{"formula": "intermetallic ScZr2Ga", "sg": "P4/mmm", "xc": "PET-OMAD, quasi-harmonic to first order (on a structure that the potential relaxed and DFT didn't)", "orientationally averaged coefficient of linear thermal expansion α at 300 K from a machine-learned interatomic potential [10⁻⁶/K]": 16.9, "MLIP-predicted mode-averaged Gruneisen parameter at T = 300 K": 2.30, "linear thermal expansion coefficient along the a axis at 300 K from a machine-learning potential [10⁻⁶/K]": 13.0, "linear thermal expansion coefficient along the b axis at 300 K from a machine-learned potential [10⁻⁶/K]": 13.0, "linear thermal expansion coefficient αc at 300 K calculated with a machine learning interatomic potential [10⁻⁶/K]": 24.5}
{"formula": "intermetallic LiSc2Cd4Al", "sg": "P4/mmm", "xc": "GGA-PBEsol", "enthalpy of formation [eV atom⁻¹]": -0.3}
{"formula": "CdBeSiO4", "sg": "I-4", "xc": "r²SCAN", "net magnetic moment μ [Bohr magnetons per atom]": 0.0}
{"formula": "CdAs2O6", "sg": "P-31m", "xc": "HSE", "volume per atom [Å^3/atom]": 11, "experiment": "volume 10.91 Å³/atom (293 K, diffraction)"}
{"formula": "Cu2CdSiTe4", "sg": "Pmm2", "xc": "r2SCAN+rVV10", "volume per atom [Å^3/atom]": 28}
{"formula": "intermetallic Lu7Y2Pd4Zn2", "sg": "I4/mmm", "xc": "a learned potential, on a structure that the potential relaxed and DFT didn't", "volume after relaxation with a machine-learning interatomic potential instead of DFT [Å^3/atom]": 22.30, "MLIP formation energy (MLIP-relaxed structure, no DFT relaxation) [eV atom⁻¹]": -0.606, "MLIP energy above competing phases (MLIP-relaxed structure, no DFT relaxation) [meV atom⁻¹]": 24}
{"formula": "V2S5 (vanadium sulfide)", "sg": "C2/m", "xc": "r²SCAN", "theoretical bandgap energy [eV]": 0.0}
{"formula": "Ge2P2S6", "sg": "C2/m", "xc": "r2SCAN+rVV10", "net magnetic moment μ [Bohr magnetons per atom]": 0.0}